Simulation summary

| compound | symmetry | system | theory | V/N [Å³ per atom] | expt. |
|---|---|---|---|---|---|
| Sc2O3 | Pbcn | - | PET-OMAD-S (machine-learned potential) | 11.1 | Sc2O3 (Ia-3): volume 11.89 Å³/atom (296 K, diffraction) |
| WTiCdO6 | P312 | - | r²SCAN | 12.1 | - |
| CsHS | P21/m | +1% biaxial strain in the (010) plane | PET-OMAD-S (machine-learned potential) | 29.7 | - |
| cubic perovskite FeBaO3 | - | +2.4% biaxial strain in the (111) plane | r2SCAN-L | 12.6 | unstrained FeBaO3 (R3m): volume 13.08 Å³/atom (293 K, diffraction) |
| rocksalt TiC | - | +1% uniaxial strain along [110] | TPSS | 10.2 | unstrained TiC (Fm-3m): volume 10.13 Å³/atom (diffraction) |
| Ir2VNb | P4/mmm | - | r²SCAN | 14.7 | - |
| Pt | P63/mmc | - | TM | 15.1 | Pt (Fm-3m): volume 15.08 Å³/atom (diffraction) |
| ScCuS2 | I-42d | - | r²SCAN | 20.9 | ScCuS2 (P3m1): volume 18.40 Å³/atom (diffraction) |
| In7P6Sb | R3m | - | GGA-PBEsol | 26.6 | - |
| CdHg2ZnTeS3 | Amm2 | - | PET-MAD-S 1.6 (machine-learned potential) | 26.4 | - |
| Rh2CdGa3 | Fmmm | - | r²SCAN | 17.9 | - |
| CaBa2SeO6 | Fm-3m | - | GGA-PBEsol | 13.6 | - |
| ZrPtGe | F-43m | at 6 GPa | MACE-MPA-0 (machine-learned potential) | 19.2 | ZrPtGe (Pnma) at ambient pressure: volume 16.91 Å³/atom (295 K, diffraction) |
| LaYTa2O8 | P2 | - | r²SCAN | 13.1 | - |
| PS | C2/c | - | r2SCAN+D3(BJ) | 23.1 | volume 23.57 Å³/atom (diffraction) |
| HgS | P42/mnm | - | HISS | 26.7 | HgS (F-43m): volume 25.05 Å³/atom (diffraction) |
| YCuO2 | C2/m | - | GGA-PBEsol | 15.1 | - |
| CrGe2 | Fmmm | - | HSE | 13.4 | - |
| Ag2CuAl | P4mm | - | r²SCAN | 15.1 | - |
| GaInSSe2 | Cc | - | PET-OMat-S (machine-learned potential) | 27.7 | - |
| AgIrW2 | Pmmm | - | vdW-DF3-opt2 | 15.4 | - |
| V4NiPd | P2/m | - | vdW-DF2 | 14.0 | - |
| 15R-SiC | R3m | -1.6% uniaxial strain along [11-20] | Tersoff (force field) | 10.2 | unstrained SiC (P3m1): volume 10.35 Å³/atom (diffraction) |
| Ru2Mg2P | P4/mbm | - | GGA-PBEsol | 15.5 | - |
| Cd4SSe3 | R-3m | - | GGA-PBEsol | 21.6 | - |
| Mo4W | R-3m | - | GGA-PBEsol | 15.4 | - |
| BeHgCd2S4 | Pmm2 | - | PET-OMat-S (machine-learned potential) | 22.8 | - |
| C2N2 | Pbca | at 1 GPa | r2SCAN+D3(BJ)-ATM | 14.9 | - |
| TaB3 | C2/m | - | GGA-PBEsol | 9.7 | - |
| ZnSnPAs | R3m | - | MACE-MPA-0 (machine-learned potential) | 24.9 | - |
| W2BaK2O8 | R-3m | - | GGA-PBEsol | 17.1 | - |
| CoLaSi3 | Fmm2 | - | r2SCAN+rVV10 | 16.6 | - |